Calculated properties

C2I4O2Pt2 (C2/c) was studied in r2SCAN (remark: doubtful), where its conduction-band effective mass equals 1.95 mₑ.
ZnIr2Ge (Fm-3m) was studied in WC (remark: doubtful), where its average band velocity magnitude at EF equals 3.488 10⁵ m/s.
Within r2SCAN, Sr2TiBiSe6 (R-3) is found to have a cell parameter a of 7.580 Å, a c-axis length of 17.08 Å, a ρ of 5.311 g/cm3 and a mean nearest-neighbour distance of 2.694 Å.
AlNF (C2/m) was studied in LDA, where its average volume per atom equals 17.4 Å^3/atom.
Na2LuScTe4 (P2/m) was studied in B1WC, where its calculated minimum direct energy gap equals 1.624 eV.
NbMnIrAl (F-43m) was studied in LDA, where its average volume per atom equals 13.7 Å^3/atom.
Within HSE06, Cu2GaMnSe4 (Aem2) (remark: not the ground state) is found to have a calculated E_gap of 0.00 eV.
Within SevenNet-0 (machine-learned potential), SrScAgSSe2 (Cmcm) is found to have a formation energy of -1.44 eV atom⁻¹.
SrNi2Si2 (I4/mmm) was studied in PBEsol (remark: without LO-TO splitting), where its highest optical phonon frequency at Γ equals 352 1/cm.
RhAsS (Pmn21) was studied in r2SCAN, where its average volume per atom equals 16.8 Å^3/atom.
Experiment gives unstrained Fe3Pt (Pm-3m) a volume of 12.97 Å³/atom (diffraction). L12 Fe3Pt (Pm-3m) (+3% uniaxial strain along [110]) was studied in PBEsol, where its average volume per atom equals 12.5 Å^3/atom.
LaNi2Ga (P63/mmc) was studied in HISS, where its average volume per atom equals 18.0 Å^3/atom.
Pb4N2HCl (R-3m) was studied in r2SCAN, where its average volume per atom equals 20.1 Å^3/atom.
Nb2Mo2AgCu3 (P4mm) (+0.8% biaxial strain in the (001) plane) was studied in PBEsol, where its calculated E_gap equals 0.00 eV.
Within r2SCAN, Rh4NiCu5 (P3m1) is found to have a magnetic moment per atom of 0.16 Bohr magnetons per atom.
Ca2OsBiO6 (R-3) (-2% biaxial strain in the (0001) plane) was studied in optB88-vdW, where its maximum atom-resolved spin moment equals 1.795 μB.